First-principles data

Crystal & Space group & Method & Volume [Å³ per atom] & measured \\
\hline
Ba$_{3}$Er$_{2}$P$_{4}$S$_{16}$ & Pbcn & revTPSS & 25.0 & volume = 24.56 Å³/atom (293 K, diffraction) \\
C15 HfZn2 & Fd-3m & RPBE & 17.1 & volume = 16.34 Å³/atom (diffraction) \\
Lu$_{5}$Si$_{3}$ & P6$_{3}$/mcm & vdW-DF-cx & 21.8 & volume = 22.35 Å³/atom (diffraction) \\
hexagonal Pd$_{2}$Si & - & MS2 & 13.9 & volume = 13.94 Å³/atom (diffraction) \\
rhombohedral CsGeBr$_{3}$ & - & vdW-DF2 & 39.2 & - \\
Rb$_{5}$Li$_{6}$B$_{11}$O$_{22}$ & C2 & rev-vdW-DF2 & 12.4 & volume = 12.34 Å³/atom (153 K, diffraction) \\
naquite (FeSi) & - & HSEsol & 11.0 & - \\
CsCeCdSe3 & Cmcm & BEEF-vdW & 35.5 & volume = 32.91 Å³/atom (153 K, diffraction) \\
NaFeO2 & Pna21 & revPBE & 14.3 & volume = 13.60 Å³/atom (diffraction) \\
Zr$_{2}$SnC MAX phase & P6$_{3}$/mmc & r²SCAN+D4 & 18.0 & - \\
Cs$_{2}$Sb & Pnma & r²SCAN+D3 & 47.8 & volume = 46.27 Å³/atom (diffraction) \\
RbBiGeS4 & P21/c & r2SCAN meta-GGA & 28.2 & volume = 27.41 Å³/atom (153 K, diffraction) \\
Cs2TlAgBr6 & Fm-3m & LAK & 36.0 & - \\
YSAG (Y$_{3}$Sc$_{2}$Al$_{3}$O$_{12}$) & - & PBE+D3 & 11.7 & volume = 11.55 Å³/atom (diffraction) \\
B2 RuAl & Pm-3m & LAK & 13.6 & volume = 13.39 Å³/atom (diffraction) \\
Fe2P-type Ni$_{2}$P & - & DFT (PBE) & 11.2 & volume = 11.17 Å³/atom (diffraction) \\
K$_{4}$Ge(P$_{2}$S$_{6}$)$_{2}$ & C2/c & DFT (PBEsol) & 25.7 & volume = 25.91 Å³/atom (293 K, diffraction) \\
Ruddlesden-Popper Sr$_{2}$TiO$_{4}$ & - & r²SCANh & 13.5 & volume = 13.58 Å³/atom (diffraction) \\
Si-wadeite (K$_{2}$Si$_{4}$O$_{9}$) & - & r²SCAN+rVV10 & 11.9 & volume = 12.00 Å³/atom (diffraction) \\
Sr-åkermanite (Sr$_{2}$MgSi$_{2}$O$_{7}$) & P-42$_{1}$m & DFT (PBEsol) & 13.7 & volume = 13.81 Å³/atom (293 K, diffraction) \\
CdSiO3 & P21/c & SCAN & 12.7 & volume = 12.62 Å³/atom (293 K, diffraction) \\
Ag2MoO4 & Fd-3m & revPBE & 15.7 & volume = 14.45 Å³/atom (298 K, diffraction) \\
alpha-quartz GeO$_{2}$ & P3$_{1}$21 & LAK & 13.8 & volume = 13.54 Å³/atom (298 K, diffraction) \\
Cu12Sb4S13 & I-43m & OFR2 & 18.4 & volume = 19.00 Å³/atom (295 K, diffraction) \\